{"formula": "coloradoite (HgTe)", "case": "[110] axis strained uniaxially by -0.5%", "xc": "PBEsol+D3(BJ)", "calculated band-gap energy [eV]": 0.0, "lab value": "unstrained HgTe (F-43m): band gap = 0 eV (a semimetal, at an unstated temperature)"}
{"formula": "LaZrTaO₆", "sg": "P-31c", "case": "in the unit cell of LaTiTaO₆", "xc": "HSE06 hybrid DFT", "calculated band-gap energy [eV]": 5.8}
{"formula": "MgGa2HfO6", "sg": "R3", "xc": "r2SCAN meta-GGA", "calculated band-gap energy [eV]": 4.4}
{"formula": "Pb₅C₃Ge₂", "sg": "I-4m2", "xc": "HISS", "calculated band-gap energy [eV]": 0.0}
{"formula": "RbK₂Cu₃P₂", "sg": "R-3m", "xc": "r2SCAN meta-GGA", "calculated band-gap energy [eV]": 1.5}
{"formula": "Bi₂O₂Se", "sg": "I4/mmm", "case": "external pressure of 5 GPa", "xc": "DFT-LDA", "calculated band-gap energy [eV]": 0.5}
{"formula": "Ba₂ZnF₆", "sg": "P-3m1", "case": "[0001] axis strained uniaxially by +1.5%", "xc": "BLYP", "calculated band-gap energy [eV]": 6.0}
{"formula": "YSc₂InN", "sg": "P4/mmm", "case": "[110] axis strained uniaxially by +1.5%", "xc": "DFT-LDA", "calculated band-gap energy [eV]": 0.0}